compound  symmetry  theory  mean atomic volume [Å³/atom]  experiment
Dy3Se4O12F  P6_3mc  r2SCAN  15.7  volume = 15.95 Å³/atom (diffraction)